Calculated properties

Q: What does DFT (PBE) give for a v<sub>Si</sub><sup>×</sup> center (site 2 of 4) in orthorhombic TiNbSi<sub>4</sub> (titanium niobium silicide) [Amm2] (supercell size: 30 atoms)?
A: The density of states within about 0.4 eV of the Fermi level is 0.335 states/eV per atom.

Q: What does r2SCAN meta-GGA give for orthorhombic W<sub>2</sub>C(001) surface (t<sub>film</sub> = 5.2 Å) (remark: doubtful: it includes the strain energy of another functional's geometry)?
A: The surface energy is 3.15 J/m².

Q: What does PBE0@PBE give for wurtzite SnC [P63mc]?
A: The computed band gap is 2.53 eV.

Q: What does LDA (VWN) give for a (010) film of TiSi (about 13 Å thick)?
A: The density of states within about 0.2 eV of the Fermi level is 0.689 states/eV per atom.

Task: estimate the rigid-ion Morse (force field) result for θ-Al<sub>2</sub>O<sub>3</sub>(001) surface [C2/m] (t<sub>film</sub> = 21.7 Å).
Answer: surface energy 2.48 J/m²
In experiments on Al2O3 (phase not stated), the mean surface energy is 0.905 J/m² (polycrystal).

Task: estimate the SCAN result for the (010) surface of AgInS2 [Pna21] (8.2 Å film).
Answer: ionization energy 6.10 eV

Q: What does DFT-LDA give for trigonal MgZn<sub>2</sub>O<sub>3</sub> (magnesium zinc oxide) [P31m] (remark: doubtful: it includes the strain energy of another functional's geometry)?
A: The formation energy is -2.10 eV per atom.

Task: estimate the DFT (PBE) result for rhombohedral Al<sub>3</sub>Ga<sub>2</sub>N<sub>5</sub> (aluminum gallium nitride) [R-3m].
Answer: computed widest gap near the Fermi level 2.013 eV and computed gap between filled and empty levels 2.013 eV
As measured, Al0.6Ga0.4N (alloy, wurtzite, P63mc) has a band gap of 4.72 eV (film, 295 K, optical transmission).

Task: estimate the DFT (PBEsol) result for bct In(101) surface (t<sub>film</sub> = 16.2 Å).
Answer: surface energy 0.41 J/m²
Measurements on In (I4/mmm) find a mean surface energy of 0.6 J/m².

Q: What does DFT (PBE) give for FePCl [Pmn21] (remark: doubtful)?
A: The hole mass (harmonic mean over directions) is 2.433 m_e.

Task: estimate the DFT (PBEsol) result for rhombohedral Cu<sub>2</sub>InAlO<sub>4</sub> (copper indium aluminum oxide) [R-3m] (remark: doubtful).
Answer: mean electronic relative permittivity 5.555 and long-wavelength refractive index (mean over directions) 2.357

Q: What does DFT (PBEsol) give for orthorhombic GeSi<sub>3</sub> [Fmm2]?
A: The formation energy is 0.12 eV per atom.

Task: estimate the SevenNet-0 (machine-learned potential) result for orthorhombic GeSc<sub>2</sub>Se<sub>2</sub>Te<sub>2</sub> [Imm2].
Answer: volume 27.0 Å³ per atom

Q: What does DFT (PBE) give for 3C-SiC?
A: The computed band gap is 1.43 eV.
In experiments on SiC (F-43m), the band gap is 2.4 eV (3C, indirect, low temperature).

Q: What does PBE+D3(BJ) give for a 2D sheet of hexagonal WPI [P6<sub>3</sub>mc] (layer count 1)?
A: The formation energy is 0.28 eV per atom.

Q: What does r2SCAN meta-GGA give for the (10-10) surface plane of hexagonal W<sub>2</sub>AlN (tungsten aluminum nitride) [P6<sub>3</sub>/mmc] (t<sub>film</sub> = 9.8 Å)?
A: The computed band gap is 0.00 eV.

Q: What does DFT (PBEsol) give for FeB-type LaSi [Pnma]?
A: The density of states within about 0.4 eV of the Fermi level is 0.817 states/eV per atom.

Q: What does DFT-LDA give for monoclinic MgZnCl<sub>4</sub> (magnesium zinc chloride) [C2/m] (remark: doubtful)?
A: The hole mass (harmonic mean over directions) is 1.295 m_e.

Task: estimate the r²SCANh result for a Sb<sub>Te</sub> center in hexagonal MoSeTe [P-6m2] (1 in every 8 substituted) (remark: doubtful: the k-mesh, or the interpolation on it, may be too coarse).
Answer: net spin moment of the cell 0.000 μB and largest spin moment on one atom 0.000 μB

Q: What does WC give for trigonal Si<sub>2</sub>CGe [P3m1]?
A: The density of states within about 0.2 eV of the Fermi level is 0.242 states/eV per atom and the mean Fermi velocity is 5.408 10⁵ m/s.

Q: What does DFT (PBE) give for the (110) surface plane of cubic Cs<sub>2</sub>MoTlF<sub>6</sub> (cesium molybdenum thallium fluoride) [Fm-3m] (t<sub>film</sub> = 13.5 Å)?
A: The largest spin moment on one atom is 1.677 μB.

Q: What does PET-MAD-S 1.6 (machine-learned potential) give for B substituting for Si in Ge7Si [Amm2] (1 in 4)?
A: The substitution energy is 0.68 eV.

Q: What does DFT (PBE) give for monoclinic Pd<sub>2</sub>TeS<sub>3</sub>(001) surface [P2<sub>1</sub>] (t<sub>film</sub> = 18.6 Å) (remark: doubtful: the cells may differ in a second way, such as a distortion that only some of them made, so their differences needn't come from the stated change)?
A: The density of states within about 0.2 eV of the Fermi level is 0.359 states/eV per atom.

Q: What does r2SCAN meta-GGA give for a neutral Al-on-Ga antisite in In2GaAlN4 [I-4] (32-atom cell)?
A: The computed widest gap near the Fermi level is 1.297 eV and the computed gap between filled and empty levels is 1.297 eV.

Q: What does DFT-LDA give for a neutral Zn vacancy (site 4 of 4) in MgZn2Te3 [P3m1] (36-atom cell) (remark: doubtful)?
A: The net spin moment of the cell is 0.004 μB.

Task: estimate the SCAN result for a Ga<sub>As</sub><sup>×</sup> center (site 2 of 2) in monoclinic Ga<sub>3</sub>P<sub>2</sub>As [Cm] (supercell size: 36 atoms).
Answer: computed widest gap near the Fermi level 0.706 eV and computed gap between filled and empty levels 0.000 eV

Q: What does DFT (PBEsol) give for the (110) surface of Al2MnCu [P4/mmm] (4.0 Å film)?
A: The density of states within about 0.2 eV of the Fermi level is 0.525 states/eV per atom, the spin polarisation near the Fermi level is -42.04 % and the largest spin moment on one atom is 3.192 μB.

Task: estimate the DFT (PBEsol) result for Co2Ni3Cu [Cm].
Answer: density of states within about 0.4 eV of the Fermi level 1.116 states/eV per atom, spin polarisation near the Fermi level -66.86 % and largest spin moment on one atom 1.795 μB

Q: What does DFT (PBEsol) give for the (010) surface plane of orthorhombic HfTiO<sub>4</sub> (hafnium titanium oxide) [P2<sub>1</sub>2<sub>1</sub>2] (t<sub>film</sub> = 5.1 Å)?
A: The computed band gap is 3.01 eV.
Experimentally, HfTiO4 (orthorhombic, Pbcn) has an optical gap of 3.42 eV (nanostructure, nanocrystalline sputtered film, allowed indirect transition, optical transmission).

Task: estimate the DFT (PBEsol) result for hexagonal La<sub>2</sub>Ru<sub>6</sub>SiGe<sub>3</sub> [P-6m2].
Answer: density 9.218 g/cm³, mean distance to the nearest neighbour 2.584 Å, lattice constant a 5.613 Å, lattice constant c 7.460 Å, mean distance from Ge to its 6 nearest neighbours 2.481 Å and mean distance from Si to its 6 nearest neighbours 2.440 Å

Task: estimate the r2SCAN meta-GGA result for Bi substituting for Sn (8-fold site) in Sn2Ge2SeTe3 [Pm] (1 in 8) (remark: doubtful: it includes the strain energy of another functional's geometry).
Answer: substitution energy 0.87 eV

Q: What does PBE+D3(BJ) give for a sheet of WSSe [P-3m1] (2 layers)?
A: The mean distance to the nearest neighbour is 2.454 Å, the height between the outermost atoms is 9.455 Å and the mean spacing of the layers is 6.132 Å.